formula & space group & system & functional & result & observed \\
\hline
LuCuAl & No. 74 & - & r2SCAN & average volume per atom 17.4 Å³ per atom & - \\
GaAlO$_{3}$ & No. 155 & - & G₀W₀@r2SCAN & calculated fundamental band gap from G₀W₀ 7.14 eV & GaAlO3 (alloy, R-3c): band gap 6.45 eV (film, XPS energy-loss onset) \\
ordered Rb$_{0.25}$Na$_{0.75}$Li$_{3}$SiO$_{4}$ & No. 87 & - & r2SCAN & optical dielectric constant calculated with r2SCAN 2.55 & - \\
ThNi$_{2}$Sn$_{2}$ & No. 129 & (1 1 1) face, treated as non-magnetic & r2SCAN & γ$_{surf}$ 1.34 J m⁻² & - \\
chalcopyrite CuAlTe$_{2}$ & - & - & QSGW & calculated bandgap 2.75 eV & band gap 2.06 eV (approximate) \\
Pb2MgO3 & Pnma & - & r2SCAN & K$_{0}$ 27 GPa & - \\
ordered Ag$_{2}$CdSn$_{0.25}$Si$_{0.75}$Te$_{2}$Se$_{2}$ & No. 5 & - & r2SCAN+rVV10 & shear modulus G 13 GPa; E 36 GPa & - \\
Nb2PdTe6 & P-31m & (0001) surface & r2SCAN+rVV10 & γ$_{surf}$ 0.18 J m⁻² & - \\
Fe$_{2}$AlO$_{6}$ & No. 150 & - & r2SCAN & elongation of the crystal's equilibrium form 1; A({0001})/A$_{total}$ from the Wulff construction 0.0 % & - \\
GdMn$_{3}$V$_{4}$O$_{12}$ & No. 204 & - & r2SCAN+U & calculated minimum vertical gap between the valence and conduction bands 0.45 eV; calculated E$_{g}$^SOC 0.45 eV & - \\
Cs2 Ga1 Li1 P2 & Ibam, #72 & - & r2SCAN+rVV10 & average volume per atom 26.7 Å³ per atom & - \\
TiVO$_{3}$ & No. 148 & - & r2SCAN+U & formation energy -2.90 eV/atom & - \\